Calculated properties

Formula	Space group	Case	Method	Remark	Result	experiment
calcium tin selenide CaSnSe2	R-3m	on the lattice of SrSnSe2	GW (G0W0@r2SCAN)	-	calculated band gap 1.73 eV	-
Al3Sb2As	Cm	-	PBEsol	-	bulk modulus 58 GPa	-
Fe6SiGe2	P-62m	-	MACE-MPA-0 (machine-learned potential)	-	lowest optical phonon at the zone centre (negative if imaginary) 70.91 cm⁻¹	-
LuCuO2	R-3m	-	N12	-	static dielectric constant 10.1	-
cerium titanium aluminum oxide Ce2TiAlO6	R-3	-	r²SCAN	-	volume 11.5 Å³/atom	-
manganese zinc selenide MnZnSe2	R-3m	-	LDA+SOC	not the ground state	net magnetic moment 1.13 μB/atom	-
Cd6SSe5	C2/m	-	PET-OMAD-S (machine-learned potential)	-	formation energy -0.48 eV/atom	-
ZnAl2O4 spinel	-	-0.75% uniaxial strain along [110]	PET-OMAD-S (machine-learned potential)	-	lowest optical phonon at the zone centre (negative if imaginary) 182.5 cm⁻¹	-
bixbyite Ga2O3	-	at 6 GPa	PBEsol	-	static dielectric constant 12.1	Ga2O3 (C2/m) at ambient pressure: static permittivity = 10 (approximate)
PtPbF6	R-3	-	r²SCAN	-	elastic constant C13 16.55 GPa; elastic constant C33 36.77 GPa; elastic constant C44 18.78 GPa; Poisson's ratio (Hill average) 0.321; longitudinal speed of sound in a polycrystal 2.117 km/s; transverse speed of sound in a polycrystal 1.086 km/s	-
Ti-Rh-Co compound Ti3RhCo2	P4/mmm	-	PBEsol+SOC	doubtful	net magnetic moment 0.13 μB/atom	-
Nb-Pt compound NbPt4	I4/m	-	vdW-DF2	-	density of states within about 0.2 eV of the Fermi level 1.114 states/eV per atom	-
sodium zirconium fluoride Na2ZrF6	P-62m	-	r²SCAN	-	lattice constant a 5.823 Å; lattice constant c 3.431 Å; density 4.139 g/cm³; mean distance to the nearest neighbour 2.163 Å	-
wolframite-type ScTaO4	-	-1% uniaxial strain along [100]	PBEsol	-	lowest optical phonon at the zone centre (negative if imaginary) 113.0 cm⁻¹; mean electronic relative permittivity 5.107; long-wavelength refractive index (mean over directions) 2.260	-
BaCu4As2	Cmmm	-	HSE06	-	volume 18.9 Å³/atom	BaCu4As2 (R-3m): volume = 18.09 Å³/atom (diffraction)
Ba3SiSe2S2O	Cm	-	PBEsol	-	transverse speed of sound in a polycrystal 1.933 km/s; elastic Debye temperature 211.3 K	-
lutetium oxide LuO2	C2/m	-	HSE06+BSE	doubtful	binding energy of the lowest direct exciton 1.605 eV; energy of the lowest bright exciton 4.328 eV; refractive index at 589 nm with excitons 2.059	-
Li-In-Mn-Sn compound LiInMn2Sn2	Imma	-	BEEF-vdW	-	net magnetic moment 1.11 μB/atom	-
orthorhombic SiS2	Ibam	-	HSE06+D3	-	calculated band gap 4.06 eV	-
strontium titanium fluoride SrTiF6	R-3m	-	PBEsol	-	lowest optical phonon at the zone centre (negative if imaginary) -30.23 cm⁻¹; mean electronic relative permittivity 2.675; long-wavelength refractive index (mean over directions) 1.635; birefringence (extraordinary less ordinary index) 0.044	-
Hf2ZrSSe5	Cm	+2% biaxial strain in the (001) plane, other dimensions held	DD-r2SCANH	-	calculated band gap 1.64 eV	-
calcium tantalum oxide CaTa2O6	Imm2	-	HSE06	-	calculated band gap 4.04 eV	CaTa2O6 (phase not stated): band gap = 4.0 eV
nickel gallium arsenide NiGaAs	F-43m	-	LDA	-	formation energy -0.31 eV/atom	-
calcium copper boride CaCu3B2	P6/mmm	-	LDA	-	volume 11.3 Å³/atom	-
Be2PAt	I-42d	-	r²SCAN	-	static dielectric constant 11.3	-
ordered TaGa0.5Al0.5	C2	-	HSE06	-	volume 16.4 Å³/atom	-
ordered In0.4Al0.6P0.2As0.8	I-4m2	at 8 GPa	r²SCAN	-	volume 22.3 Å³/atom	-
OCl2	I41/amd	-	HISS	-	calculated smallest direct gap 3.858 eV	-
SiCO2Cl	C2/m	-	PBEsol	-	static dielectric constant 3.8	-
B3As2Sb	Imm2	-	r²SCAN	-	formation energy 0.07 eV/atom	-
LiNbTeO6	R3	-	PET-OMat-S (machine-learned potential)	-	shear modulus (Hill average) 89.79 GPa; Young's modulus (Hill average) 212.7 GPa; elastic constant C11 216.3 GPa; elastic constant C12 21.69 GPa; elastic constant C13 77.29 GPa; elastic constant C33 240.2 GPa	-
NaLi2F3	I4/mmm	-	PET-MAD-S 1.6 (machine-learned potential)	without LO-TO splitting	highest zone-center phonon frequency 534 cm-1	-